Computed values

Formula, Space group, System, Method, Remark, Result, lab value
ε-Bi2O3, -, -, PBE+D3(BJ), doubtful, mean atomic volume 17 Å³ per atom, "volume = 17.62 Å³/atom (293 K, diffraction)"
orthorhombic PtNi4Si10, No. 71, -, PBEsol, doubtful: it includes the strain energy of another functional's geometry, formation energy from the elements -0.4 eV/atom, -
ZrN, Fm-3m, on the lattice of TiN, PET-OMat-S (machine-learned potential), -, polycrystalline shear modulus in the Voigt-Reuss-Hill approximation 168.6 GPa; Hill Young's modulus E_H 464.8 GPa; elastic stiffness constant C11 1363 GPa; elastic stiffness constant C12 275.1 GPa; elastic stiffness constant C44 55.37 GPa; polycrystalline Poisson's ratio ν (Hill average) 0.379, "unstrained ZrN (NaCl type, Fm-3m): shear modulus = 159 GPa; unstrained ZrN (fcc, Fm-3m): Young's modulus = 510 GPa"
trigonal Fe8CuNi3, No. 164, -, PBEsol, -, magnetic moment 1.8 μB per atom, -